{"formula": "rutile GeO2", "sg": "P42/mnm", "case": "(100) surface", "xc": "r2SCAN+rVV10", "IP [eV]": 8.73}
{"formula": "arsenopyrite-type RuSbTe", "sg": "P21/c", "case": "temperature: 300, mass of: Te, mass: 64.0", "xc": "Boltzmann equation in r2SCAN, with Te's mass set to 64", "average lattice thermal conductivity at room temperature (BTE, r2SCAN) with the atomic mass of one element changed [W/m·K]": 17.10, "lattice thermal conductivity along the most conductive direction at room temperature (BTE, r2SCAN, atomic mass of one element changed) [W/m·K]": 18.13, "lowest directional κ_L at room temperature (r2SCAN, phonon BTE, mass of one element altered) [W/m·K]": 15.73, "lattice thermal conductivity anisotropy κ_max/κ_min at room temperature with one element's mass changed (BTE, r2SCAN)": 1.15, "orientationally averaged lattice thermal conductivity κ_l at room temperature with monoisotopic elements and mass substitution on one species (Peierls–Boltzmann equation, r2SCAN) [W/m·K]": 18.02, "r²SCAN BTE mode-averaged phonon linewidth normalized by frequency at room temperature with mass substitution on one element [%]": 0.26}
{"formula": "Ta13W3", "sg": "Amm2", "case": "(001) surface", "xc": "r2SCAN", "surface energy [J/m2]": 2.73}
{"formula": "GaGeSbO6", "sg": "P42nm", "xc": "Boltzmann equation in the hybrid HSE06", "coherence (tunnelling) conductivity normalised to total κ_L at room temperature (HSE06 + BTE) [%]": 1.75, "anisotropy factor κ_lat(max)/κ_lat(min) at room temperature from the BTE with the HSE06 hybrid functional": 1.27, "lowest directional lattice thermal conductivity at room temperature from the Boltzmann transport equation with HSE06 [W/m·K]": 24.31, "mean relative phonon linewidth at room temperature (HSE06) [%]": 1.0, "average lattice thermal conductivity at room temperature (HSE06) [W/m·K]": 26.47}
{"formula": "Sc2Co", "sg": "I4/mcm, tetragonal", "xc": "r2SCAN+rVV10", "maximum on-site magnetic moment [Bohr magnetons]": 0.85, "net magnetization [T]": 0.00, "magnitude of the spin polarisation P at the Fermi energy [%]": 0.00}
{"formula": "cubic perovskite strontium nickelate", "xc": "r2SCAN, from the optical spectrum", "intraband plasma energy ħω_p [eV]": 4.02}
{"formula": "CdZn2Se3", "sg": "Cc, monoclinic", "xc": "ensemble Monte Carlo (on r2SCAN's valleys corrected by HSE06)", "transient electron drift velocity averaged over the initial 50 nm at 100 kV/cm [10⁷ cm/s]": 3.59, "electron drift velocity under an applied field of 100 kV/cm [10⁷ cm/s]": 0.81}
{"formula": "Y3C2", "sg": "P-3m1, trigonal", "xc": "vdW-DF-cx", "computed band gap [eV]": 0.00}
{"formula": "tolovkite (IrSbS)", "expt.": "IrSbS (Pca21): volume 18.23 Å³/atom (diffraction)", "xc": "r2SCAN", "average volume per atom [A^3/atom]": 18.7}
{"formula": "LaFeSi", "sg": "P4/nmm, tetragonal", "case": "(001) surface plane", "xc": "r2SCAN", "surface energy [J/m2]": 0.45}
{"formula": "La2Mg3Al", "sg": "R-3m", "xc": "r2SCAN", "ΔH_f [eV/atom]": -0.24}
{"formula": "Cu3Ru4O12", "sg": "Im-3", "case": "(100) surface", "xc": "r2SCAN", "surface energy [J/m2]": 1.41}